First-principles data

monoclinic ScMo2O7F [No. 13] by r²SCAN shifted to the HSE06 gap -> refractive index n (λ → ∞) 2.14, electronic dielectric constant 4.56, real part of the complex refractive index at 589 nm 2.21, long-wavelength birefringence 0.038, birefringence value (Δn) at λ = 589 nm 0.051, Abbe value 22
KEu(SeO4)2 [P-1] by r²SCAN -> average volume of potassium atoms by Bader partitioning 19.8 Å3, average volume of europium atoms by Bader partitioning 15.1 Å3, average volume of selenium atoms by Bader partitioning 8.0 Å3, average volume of oxygen atoms by Bader partitioning 15.8 Å3
orthorhombic Ir4Ag2B3 [No. 38] by r²SCAN -> color coordinate L* 72, a* coordinate in CIELAB color space 2, b* value -2, C* value in CIELAB color space 3
monoclinic Cu2Au8Ga [No. 12] by r²SCAN -> average partial charge on copper by Bader partitioning 0.41 e, average partial charge on gold by Bader partitioning -0.20 e, average partial charge on gallium by Bader partitioning 0.76 e
tetragonal MgAl2Se4 [No. 111] by r²SCAN+rVV10 shifted to the HSE06 gap -> ordinary refractive index at 589 nm 2.38, index of refraction for c-polarized light (589 nm) 2.36
trigonal HfMnAs2 [No. 164] by r²SCAN -> ε″ (interband, 3 eV) 13, ε″ (interband, 5 eV) 8.8
trigonal NiFe2I6Br2 [No. 147] by r²SCAN+U+rVV10 -> nearest-neighbour bond length d(Fe–Br) 2.29 Å, nearest-neighbour bond length d(Fe–I) 2.59 Å, nearest-neighbour bond length d(Ni–I) 2.77 Å
FrKN4 [I41/amd] by HSE -> max. abs. magnetic moment per N atom (within atomic spheres) 0.15 μ_B
hexagonal FeCoSi [No. 189] by r²SCAN (remark: metallic, and in good metals electrons carry most of the heat) -> bulk modulus divided by modulus of rigidity 2.01, longitudinal wave speed c_L 6.98 km s⁻¹, transverse elastic wave velocity v_t 3.82 km s⁻¹, average sound velocity 4.26 km s⁻¹, Debye temperature θ_D 564 K, κ_min 1.6 W/m-K
monoclinic LaCuSe2 [No. 14] by r²SCAN+rVV10 -> atomic volume 23.5 A^3/atom; vs measured: volume = 23.06 Å³/atom (diffraction)
tetragonal ZrFeP [No. 129] by r²SCAN -> EFG tensor eigenvalue V_zz for P 1.97 ×10²¹ V/m², EFG asymmetry (P) 0.00
orthorhombic BaNp2F11 [No. 46] by r²SCAN+U -> calculated E_g (direct) 0.39 eV, bandgap calculated with spin–orbit coupling (SOC) 0.25 eV
monoclinic Rb6Zn2O5 [No. 12] by HSE -> calculated bandgap 2.79 eV
tetragonal CaRh4Si3 [No. 123] by r²SCAN -> hyperbolic spectral bandwidth Δ(ħω) 0.00 eV, average interband ε₂ between 800 and 2500 nm 28
monoclinic Cu2O2F [No. 15] by r²SCAN -> nearest-neighbour bond length d(Cu–O) 1.84 Å, nearest-neighbour bond length d(Cu–F) 1.92 Å
monoclinic Pt4B3 [No. 15] by r²SCAN -> atomic volume 12.6 A^3/atom